compound & space group & case & theory & volume [Å³ per atom] & experiment \\
\hline
Rb$_{4}$S$_{3}$ & #47 & - & r²SCAN+rVV10 & 39.4 & - \\
silver iodate & #148 & - & DFT (r2SCAN) & 16.4 & AgIO3 (Pca21): volume = 15.94 Å³/atom (diffraction) \\
ZrNb$_{2}$B$_{6}$ & #191 & - & DFT (PBE) & 9.6 & - \\
Cs$_{3}$LaF$_{6}$ & #225 & - & DFT (r2SCAN) & 26.8 & - \\
ScIr$_{2}$Sb & #139 & - & DFT (r2SCAN) & 16.6 & - \\
EuAlBO4 & I-4 & - & DFT (r2SCAN) & 12.1 & - \\
Be$_{2}$(BO$_{3}$)Br & #5 & - & r²SCAN+rVV10 & 13.2 & - \\
PtTeCl & #14 & - & r²SCAN+D4 & 25.1 & - \\
NiTiF$_{6}$ & #148 & - & r²SCAN+U & 12.6 & - \\
CaLa2SnO6 & P21/c & - & DFT (PBE) & 14.7 & - \\
Cs$_{2}$Cu$_{2}$ZrTe$_{4}$ & #132 & nonmagnetic calculation & DFT (PBE) & 34.9 & - \\
La$_{2}$Y$_{4}$Os$_{9}$Al$_{3}$ & #166 & - & DFT (r2SCAN) & 18.5 & - \\
Zr$_{2}$Pb$_{15}$S$_{3}$ & #187 & - & DFT (r2SCAN) & 28.4 & - \\
Li3CeAs2 & P-3m1 & - & DFT (r2SCAN) & 18.8 & - \\
Ba$_{2}$SrV$_{2}$O$_{8}$ & #160 & - & DFT (r2SCAN) & 15.2 & - \\
Na$_{2}$Sr(OH)$_{2}$S·6H$_{2}$O & #6 & - & r²SCAN+rVV10 & 9.4 & - \\